Simulation summary

PBEsol run on Ti4Ta5W4Al3 in No. 225 finished: magnetic moment = 0.00 μB/atom
DD-RSH-CAM with spin-orbit coupling run on InGaN2 in No. 33 finished: calculated energy band gap = 1.88 eV [measured: In0.5Ga0.5N (alloy, wurtzite, P63mc): band gap 1.75 eV (film, 295 K, optical absorption)]
r2SCAN run on Pd7Tl(001) slab in No. 123 (remark: on the Pd side of (001), next to Pd) finished: E_a(H2O(g) dissociative adsorption, r2SCAN) = 0.34 eV, energy barrier for H2O dissociation from the molecularly adsorbed state (r²SCAN) = 0.77 eV, TS energy for H2O bond scission calculated with the r2SCAN meta-GGA = 0.34 eV, r2SCAN dissociative adsorption energy of H2O (adjacent fragments) = -0.39 eV
r2SCAN run on Ti8Al2SbN4 in Pmm2 finished: bulk modulus K = 147 GPa
r2SCAN run on CsRh8Sb5 in No. 123 finished: average surface energy of the equilibrium crystal shape = 0.61 J m⁻², surface area fraction of the dominant form on the equilibrium crystal shape = 64 %, flatness of the Wulff construction = 3.59, elongation ratio of the Wulff shape = 1, ECS sphericity = 0.71, E_form (5 nm NP) = -0.284 eV/atom
r2SCANh run on Mg13BeSn13SiP28 in No. 5 finished: calculated energy band gap = 2.36 eV
r2SCAN+rVV10 run on Ga7AlSb8(110) slab in No. 216 finished: E_surf = 0.70 J m⁻²
r2SCAN run on ZrTiZn4(331) slab in No. 216 finished: E_surf = 1.84 J m⁻²